[LDA] B1 zinc sulfide (remark: without LO-TO splitting): highest optical phonon frequency at Γ = 136 cm-1 [measured: ZnS (F-43m): highest zone-centre phonon = 276.9 cm⁻¹ (inelastic neutron scattering at room temperature)]
[HSE06@PBE] calcite-type sodium nitrate: computed E_gap = 5.20 eV
[AM05] monoclinic O5 Ta1 V1 (space group P2/m): volume = 12.6 Å³/atom [measured: O5 Ta1 V1 (Pnma): volume = 16.19 Å³/atom (diffraction)]
[WC] TiAu (space group Pm-3m), on the lattice of TiPt: average DOS within approximately ±0.2 eV of the Fermi level = 1.382 states/eV per atom, ⟨v_F⟩ = 2.941 10⁵ m/s, electron spin polarization in an energy window around E_F = 21.72 %, maximum spin magnetic moment on a single atom = 0.497 μ_B [measured: unstrained TiAu (orthorhombic Pmma): ordered moment = 0.15 μB (for Ti, neutron diffraction)]
[PW91] hexagonal Lu2 Ni1 Si3 (space group P-6m2): average DOS within approximately ±0.2 eV of the Fermi level = 0.694 states/eV per atom
[optB88-vdW] trigonal Al1 In2 S2 Te2 (space group P3m1), at p = 1.5 GPa: computed E_gap = 0.00 eV
[MACE-MPA-0 (machine-learned potential)] tetragonal ZrGeO4 (zirconium germanate) (space group P4/nbm): volume = 10.7 Å³/atom [measured: ZrGeO4 (I41/a): volume = 10.41 Å³/atom (diffraction)]
[MACE-MPA-0 (machine-learned potential)] monoclinic Co1 Ge4 Pt3 (space group Pm), -0.8% (010) biaxial strain: volume = 15.8 Å³/atom
[PBE+U] rhombohedral Hf1 O3 Zn1 (space group R32): average electron effective mass = 0.38 m0
[PBE+D4] H2O (space group P42nm) (remark: doubtful: it includes the strain energy of another functional's geometry): formation energy per atom = -1.03 eV per atom [measured: H2O (ice I (hexagonal), P63/mmc): formation enthalpy = -292.72 kJ/mol (273 K)]
[optB88-vdW] orthorhombic Fe2 Ni2 Pd1 Pt3 (space group Pmmm): average DOS within approximately ±0.2 eV of the Fermi level = 0.938 states/eV per atom, electron spin polarization in an energy window around E_F = -56.75 %, maximum spin magnetic moment on a single atom = 3.048 μ_B
[rev-vdW-DF2] monoclinic B1 N2 Sc1 (space group C2/m): formation energy per atom = -1.26 eV per atom